Computed values

We ran r2SCAN+U on orthorhombic Mn2SiO5 in Pnnm and found that its cell volume per atom is 12.2 Å^3/atom.

When Fe2O3 (R-3c) is measured, the volume is 10.04 Å³/atom (diffraction). We ran r2SCAN+U on tetragonal ferric oxide in P4_122 and found that its cell volume per atom is 10.9 Å^3/atom.

We ran r2SCAN+U on monoclinic Fe8Ti3O18 in C2/m and found that its cell volume per atom is 12.4 Å^3/atom.

We ran r2SCAN on triclinic ZrB8 in P-1 and found that its cell volume per atom is 8.3 Å^3/atom.